{"formula": "ordered ZrFe4Si0.5Ge1.5", "sg": "Amm2", "case": "spin-polarized, FM", "xc": "DFT (PBEsol)", "DOS near EF (about ±0.4 eV) [states/eV per atom]": 0.926, "spin polarisation near the Fermi level [%]": -0.51, "maximum site-projected spin moment [μB]": 1.032}
{"formula": "U3ReO12", "sg": "Im-3m", "xc": "r2SCAN meta-GGA", "remark": "doubtful: the cells may be in different spin or electronic states, so their differences needn't come from the stated change", "DOS near EF (about ±0.4 eV) [states/eV per atom]": 0.324, "spin polarisation near the Fermi level [%]": 81.15, "maximum site-projected spin moment [μB]": 0.290}
{"formula": "VAu4", "sg": "C2/m", "case": "(100) plane strained biaxially by +3%", "expt.": "unstrained VAu4 (I4/m): ordered moment = 1 μB (for V, pulsed-field magnetization)", "xc": "r2SCAN-L", "DOS near EF (about ±0.4 eV) [states/eV per atom]": 0.627, "maximum site-projected spin moment [μB]": 2.266}
{"formula": "MoGe2", "sg": "Pnma", "xc": "HSE06 hybrid DFT", "DOS near EF (about ±0.4 eV) [states/eV per atom]": 0.087}
{"formula": "U2Ni3Al", "sg": "P63/mmc", "case": "+2.4% uniaxial strain along [11-20], other dimensions held", "xc": "r2SCAN meta-GGA", "DOS near EF (about ±0.4 eV) [states/eV per atom]": 1.179, "spin polarisation near the Fermi level [%]": 16.50, "maximum site-projected spin moment [μB]": 1.355}
{"formula": "V5B6", "sg": "Cmmm", "xc": "SOGGA", "DOS near EF (about ±0.4 eV) [states/eV per atom]": 0.378}
{"formula": "SrCa3Pt2Pd", "sg": "R-3m", "case": "R-3m ordering, 50% unlike pairs", "xc": "HSE06 hybrid DFT", "DOS near EF (about ±0.4 eV) [states/eV per atom]": 0.270}
{"formula": "CoRh3Bi4P4", "sg": "P1", "xc": "rev-vdW-DF2", "DOS near EF (about ±0.4 eV) [states/eV per atom]": 0.282}
{"formula": "CoFeBi2O8", "sg": "Cmmm", "xc": "r2SCAN meta-GGA", "DOS near EF (about ±0.4 eV) [states/eV per atom]": 0.210, "spin polarisation near the Fermi level [%]": -12.47, "maximum site-projected spin moment [μB]": 2.208}
{"formula": "In2Al4N3Sb3", "sg": "Cm", "case": "with the lattice vectors of In2Al4N3As3", "xc": "DFT-LDA", "DOS near EF (about ±0.4 eV) [states/eV per atom]": 0.215}
{"formula": "La2Zn3Si", "sg": "Fmmm", "xc": "r2SCAN meta-GGA", "DOS near EF (about ±0.4 eV) [states/eV per atom]": 0.730}
{"formula": "Sr6TaO8", "sg": "Fm-3m", "case": "(001) plane strained biaxially by -2%", "xc": "r2SCAN meta-GGA", "DOS near EF (about ±0.4 eV) [states/eV per atom]": 0.309, "strain energy per atom [meV/atom]": 8.287, "average in-plane stress (σxx + σyy)/2 (tensile > 0) [GPa]": -3.614}
{"formula": "Ca2LaIn9", "sg": "I4/mmm", "case": "I4/mmm ordering, 56% unlike pairs", "xc": "HSE06 hybrid DFT", "DOS near EF (about ±0.4 eV) [states/eV per atom]": 0.429}
{"formula": "ordered Cr2In0.5Ga0.5", "sg": "P4/nmm", "xc": "r2SCAN meta-GGA", "remark": "doubtful: the cells may be in different spin or electronic states, so their differences needn't come from the stated change", "DOS near EF (about ±0.4 eV) [states/eV per atom]": 0.500}
{"formula": "Mg2GdPt9", "sg": "R-3m", "xc": "DFT (PBEsol)", "DOS near EF (about ±0.4 eV) [states/eV per atom]": 0.660, "spin polarisation near the Fermi level [%]": -2.54, "maximum site-projected spin moment [μB]": 6.761}
{"formula": "Ni9Al2Si", "sg": "P4/mmm", "case": "at 4.5 GPa", "xc": "DFT (PBEsol)", "DOS near EF (about ±0.4 eV) [states/eV per atom]": 0.949}
{"formula": "Hf4ZrSe8Te2", "sg": "P3m1", "xc": "rev-vdW-DF2", "DOS near EF (about ±0.4 eV) [states/eV per atom]": 0.199}
{"formula": "La3Pd4Hg4", "sg": "Immm", "xc": "r2SCAN+D3(BJ)-ATM+SOC", "DOS near EF (about ±0.4 eV) [states/eV per atom]": 0.521}
{"formula": "Ti7Mo6", "sg": "R-3m", "case": "+1.5% biaxial strain in the (0001) plane", "xc": "DFT (PBEsol)", "DOS near EF (about ±0.4 eV) [states/eV per atom]": 1.119, "strain energy per atom [meV/atom]": 6.431, "average in-plane stress (σxx + σyy)/2 (tensile > 0) [GPa]": 4.317}
{"formula": "V2SnPt2Se10", "sg": "Cm", "xc": "r2SCAN+D3(BJ)", "DOS near EF (about ±0.4 eV) [states/eV per atom]": 0.359, "spin polarisation near the Fermi level [%]": 50.51, "maximum site-projected spin moment [μB]": 1.592}
{"formula": "FeTl5Cd", "sg": "Ama2", "xc": "GAM", "DOS near EF (about ±0.4 eV) [states/eV per atom]": 0.720, "spin polarisation near the Fermi level [%]": -44.72, "maximum site-projected spin moment [μB]": 2.950}
{"formula": "IrCo3Ni", "sg": "Imm2", "case": "(010) plane strained biaxially by -1%", "xc": "r2SCAN+SOC", "DOS near EF (about ±0.4 eV) [states/eV per atom]": 1.042, "maximum site-projected spin moment [μB]": 1.925, "maximum absolute m_orb over all atomic sites [μB]": 0.089}
{"formula": "TaPd12", "sg": "Im-3", "xc": "DFT (PBEsol)", "DOS near EF (about ±0.4 eV) [states/eV per atom]": 1.156, "G_VRH [GPa]": 49.03, "modulus of elasticity (Hill average) [GPa]": 135.3, "C11 [GPa]": 279.9, "C12 [GPa]": 142.2, "C44 [GPa]": 38.96}
{"formula": "AgCuHgGeSe4", "sg": "Ama2", "case": "-1.2% uniaxial strain along [100]", "xc": "DFT (PBEsol)", "DOS near EF (about ±0.4 eV) [states/eV per atom]": 0.385, "strain energy per atom [meV/atom]": 0.467, "uniaxial stress σ (positive in tension) [GPa]": -0.450}